{"compound": "Cd3Zn2S3Se2", "space_group": "R3m", "method": "DFT-LDA", "mean electron effective mass [m_e]": 0.10}
{"compound": "tetragonal Ba2PbSnF8", "space_group": "No. 99", "method": "PBE+D3(BJ)", "lattice constant a [Å]": 4.473, "lattice constant c [Å]": 10.67, "density [g/cm³]": 5.852, "mean distance to the nearest neighbour [Å]": 2.365}
{"compound": "tetragonal SrFeCO2", "space_group": "No. 123", "system": "-3% [001] uniaxial strain", "method": "SevenNet-0 (machine-learned potential)", "volume [Å³/atom]": 12}
{"compound": "orthorhombic SnGe", "space_group": "No. 44", "system": "+1% [010] uniaxial strain", "method": "MACE-MPA-0 (machine-learned potential)", "volume [Å³/atom]": 29}
{"compound": "tetragonal Sr2TiNbO6", "space_group": "No. 123", "system": "biaxial ε∥ = -2%, (001) plane", "method": "DFT (PBE)", "strain normal to the (001) plane [%]": 1.156}
{"compound": "orthorhombic NbVO4", "space_group": "No. 65", "method": "DFT (PBEsol)", "remark": "not the ground state", "lattice constant a [Å]": 6.551, "lattice constant b [Å]": 6.636, "lattice constant c [Å]": 2.965, "density [g/cm³]": 5.356, "mean distance to the nearest neighbour [Å]": 1.967, "shortest distance from O to its first shell of neighbours [Å]": 1.959}
{"compound": "SnSi2", "space_group": "P1", "system": "on the lattice of GeSi2", "method": "DFT (PBE)", "theoretical band gap [eV]": 0.0}
{"compound": "hexagonal BeAl", "space_group": "No. 187", "system": "at 2 GPa", "method": "DFT (r2SCAN)", "volume [Å³/atom]": 12}
{"compound": "tetragonal Cu3CoSb2", "space_group": "No. 99", "method": "PBE+SOC", "remark": "doubtful", "theoretical band gap [eV]": 0.0}
{"compound": "tetragonal strontium zirconium oxide", "space_group": "No. 127", "method": "DFT (r2SCAN)", "shear modulus (Hill average) [GPa]": 98.27, "Young's modulus (Hill average) [GPa]": 244.2, "energy relative to the Pnma structure [meV/atom]": 16.49, "Poisson's ratio (Hill average)": 0.243, "longitudinal speed of sound in a polycrystal [km/s]": 7.331, "experiment": "SrZrO3 (Pnma): Poisson's ratio = 0.25; SrZrO3 (perovskite, Pnma): Young's modulus = 170 GPa"}
{"compound": "BiSb3SeTe5", "system": "two-dimensional crystal", "method": "HSEsol", "theoretical band gap [eV]": 1.1}
{"compound": "tetragonal gold", "space_group": "No. 139", "method": "SevenNet-l3i5 (machine-learned potential)", "volume [Å³/atom]": 18, "experiment": "Au (Fm-3m): volume = 16.88 Å³/atom (293 K, diffraction)"}
{"compound": "hexagonal MnTaS4", "space_group": "No. 187", "system": "at 0.5 GPa", "method": "rev-vdW-DF2", "volume [Å³/atom]": 17}
{"compound": "8H-silicon carbide", "space_group": "No. 186", "system": "biaxial ε∥ = +1%, (0001) plane", "method": "Tersoff (force field)", "volume [Å³/atom]": 11, "experiment": "unstrained SiC (8-layer polytype, P63mc): volume = 10.34 Å³/atom (diffraction)"}
{"compound": "trigonal WReSSe3", "space_group": "No. 156", "method": "PBE+D3(BJ)", "formation energy [eV/atom]": -0.4}
{"compound": "cubic Ba2MnMoO6", "space_group": "No. 225", "system": "biaxial ε∥ = +1.5%, (001) plane", "method": "RPBE", "largest spin moment on one atom [μB]": 3.729, "experiment": "unstrained Ba2MnMoO6 (cubic rock-salt-ordered double perovskite, Fm-3m): ordered moment = 4.04 μB (powder, for Mn, neutron diffraction)"}
{"compound": "ZrSn3Te8", "space_group": "R-3m", "method": "DFT (PBEsol)", "formation energy [eV/atom]": -0.3}
{"compound": "Sc2GaAl3N6", "space_group": "Cm", "system": "+1% uniaxial strain along [001]", "method": "DFT (PBEsol)", "lattice constant a [Å]": 11.64, "lattice constant b [Å]": 3.244, "lattice constant c [Å]": 7.723, "density [g/cm³]": 3.793, "mean distance to the nearest neighbour [Å]": 1.926, "shortest distance from Al to its first shell of neighbours [Å]": 1.854}
{"compound": "monoclinic TiNb2TaO8", "space_group": "No. 6", "method": "DFT (r2SCAN)", "formation energy [eV/atom]": -3.0}
{"compound": "hexagonal TaCo", "space_group": "No. 187", "method": "DFT (PBE)", "net magnetic moment [μB/atom]": 0.4}
{"compound": "triclinic AlGaNAs", "space_group": "No. 1", "method": "PET-OMAD-S (machine-learned potential)", "formation energy [eV/atom]": -0.3}
{"compound": "Au2ClBr", "space_group": "I41md", "method": "SevenNet-0+D3(BJ) (machine-learned potential)", "elastic constant C11 [GPa]": 25.57, "elastic constant C12 [GPa]": 17.46, "elastic constant C13 [GPa]": 21.12, "elastic constant C33 [GPa]": 48.82, "elastic constant C44 [GPa]": 0.30}
{"compound": "half-Heusler TaFeSb", "method": "DFT (PBE)", "mean electron effective mass [m_e]": 0.35}
{"compound": "orthorhombic PtPdSi2", "space_group": "No. 31", "system": "-3% uniaxial deformation along [100], cell otherwise fixed", "method": "DFT-LDA", "remark": "doubtful", "energy relative to the unstrained cell [meV/atom]": 10.66}